DFT results

Q: What does HSE06+D3(BJ) give for NbWZr2S8 in #156 (at 1 GPa)?
A: The DOS within ~0.4 eV of E_F is 0.221 states/eV per atom.

Task: estimate the PET-MAD-S 1.6 (machine-learned potential) result for Mg3Cd2ZnSe6 in #115.
Answer: mean atomic volume 26.5 A^3/atom

Q: What does SevenNet-l3i5 (machine-learned potential) give for B19 TiPd in Pmma (-2.4% uniaxial strain along [100])?
A: The E_strained − E_unstrained is 2.898 meV atom⁻¹ and the σ_uniaxial (tensile > 0) is -2.435 GPa.

Task: estimate the HSE06 hybrid DFT result for CaPbSeO6 in #149 (remark: doubtful).
Answer: reciprocal of the direction-averaged inverse hole effective mass 5.624 m0

Task: estimate the PET-OMat-S (machine-learned potential) result for BaEu4Y4 in #139.
Answer: formation energy per atom 0.13 eV/atom

Q: What does r2SCAN meta-GGA give for Mn6GaGe in P4/mmm (-2% biaxial strain in the (100) plane)?
A: The length of lattice vector c is 7.263 Å, the density ρ is 7.529 g cm⁻³, the mean nearest-neighbour distance is 2.595 Å, the minimum distance from Ge to its nearest neighbors is 2.590 Å, the longest Ge–neighbour distance in the first coordination sphere is 2.678 Å and the strain perpendicular to the (100) plane is 1.691 %.

Task: estimate the vdW-DF-cx result for Ti6IrBi in Pm-3 (at 6 GPa).
Answer: DOS within ~0.2 eV of E_F 1.100 states/eV per atom

Q: What does DFT (PBEsol) give for TiCoP in #216?
A: The density ρ is 5.848 g cm⁻³, the mean nearest-neighbour distance is 2.333 Å, the a is 5.389 Å and the mean distance between the phosphorus site and the 4 closest atoms is 2.333 Å.

Q: What does HSE06 hybrid DFT give for Cd4SSe2Te in I-42m?
A: The calculated VBM–CBM gap is 1.53 eV.

Task: estimate the SevenNet-0 (machine-learned potential) result for FeCo2Pb in Fm-3m.
Answer: longitudinal sound speed in the polycrystalline material 4.140 km s⁻¹, polycrystalline shear wave velocity 1.427 km s⁻¹ and θ_D from elastic constants 200.3 K

Q: What does rVV10 give for C10H8Br2Cl2N2Pd in P-1 (at 0.5 GPa)?
A: The calculated minimum vertical band gap is 2.313 eV.

Q: What does HSE06 hybrid DFT give for BeHgZn8Se6Te4 in C2?
A: The calculated VBM–CBM gap is 1.86 eV.

Q: What does r2SCAN0+SOC give for Cd4MgHgSe4Te2 in #25 (at 3 GPa)?
A: The mean atomic volume is 28.6 A^3/atom.

Q: What does r2SCAN meta-GGA give for Sc2GeTe in #156 (P3m1 order with 38% unlike pairs)?
A: The mean atomic volume is 23.9 A^3/atom.

Q: What does r2SCAN+D3(BJ) give for TiReSe2Te2 in #12?
A: The calculated VBM–CBM gap is 0.00 eV.

Task: estimate the r2SCAN meta-GGA result for In5AlAs4Sb2 in Pmm2.
Answer: mean atomic volume 29.6 A^3/atom

Q: What does rev-vdW-DF2 give for TaVSSe3 in P3m1?
A: The magnetic moment per atom is 0.10 Bohr magnetons per atom.

Q: What does HSE06 hybrid DFT give for Sr2TaNO3 in Immm (+3% biaxial strain in the (001) plane)?
A: The calculated minimum vertical band gap is 1.789 eV, the E_strained − E_unstrained is 23.82 meV atom⁻¹ and the mean in-plane normal stress in the tension-positive convention is 8.311 GPa.

Q: What does r2SCAN meta-GGA give for ScMgAg2Au3 in #5?
A: The DOS within ~0.2 eV of E_F is 0.419 states/eV per atom, the polycrystalline shear modulus in the Voigt-Reuss-Hill approximation is 26.13 GPa, the Young's modulus (Voigt–Reuss–Hill average) is 72.56 GPa, the ν_VRH is 0.389, the longitudinal sound speed in the polycrystalline material is 3.565 km s⁻¹ and the polycrystalline shear wave velocity is 1.523 km s⁻¹.

Q: What does DFT (PBEsol) give for Sc2InSbO6 in #146?
A: The calculated VBM–CBM gap is 1.99 eV.

Q: What does DFT-LDA give for Co7Au2 in #162?
A: The mean atomic volume is 11.7 A^3/atom.

Q: What does PET-MAD-S 1.6 (machine-learned potential) give for Cs3RhF6 in #148?
A: The mean atomic volume is 21.2 A^3/atom.

Task: estimate the PET-OMAD-S (machine-learned potential) result for NbRh2Al5 in #8.
Answer: lowest Γ-point phonon frequency excluding acoustic modes (imaginary reported as negative) 76.35 cm-1

Task: estimate the PET-MAD-S 1.6 (machine-learned potential) result for Y3InN2 in #194 (at 4 GPa).
Answer: mean atomic volume 18.2 A^3/atom

Q: What does evGW0@r2SCAN give for Ge2H6O2S in #63 (-2.25% uniaxial strain along [010], other dimensions held)?
A: The calculated VBM–CBM gap is 5.53 eV.

Q: What does rSCAN give for CuAu-I-type MnPt?
A: The calculated VBM–CBM gap is 0.00 eV.
In the lab, it shows a band gap of 0 eV (metallic, no gap).

Q: What does optB88-vdW give for WSe3 in #127 (remark: doubtful: it includes the strain energy of another functional's geometry)?
A: The formation energy per atom is 0.02 eV/atom.

Task: estimate the PET-OMat-S (machine-learned potential) result for NiPd5Si3 in #119.
Answer: lowest Γ-point phonon frequency excluding acoustic modes (imaginary reported as negative) 77.49 cm-1

Task: estimate the MACE-MPA-0 (machine-learned potential) result for V4WIr5 in #123.
Answer: formation energy per atom -0.44 eV/atom

Task: estimate the HSE06+D3(BJ) result for AsOF in Pnma.
Answer: calculated VBM–CBM gap 5.40 eV

Task: estimate the r2SCANh result for MgLa2SiSe6 in R-3.
Answer: calculated VBM–CBM gap 1.36 eV

Task: estimate the DFT-LDA result for zinc-blende GaN in #216 (-1.6% uniaxial strain along [110]).
Answer: reciprocal of the direction-averaged inverse hole effective mass 0.375 m0, E_strained − E_unstrained 2.817 meV atom⁻¹ and σ_uniaxial (tensile > 0) -4.665 GPa
Measurements on unstrained GaN (hexagonal, P63mc) find a hole mass of 0.6 m_e (298 K).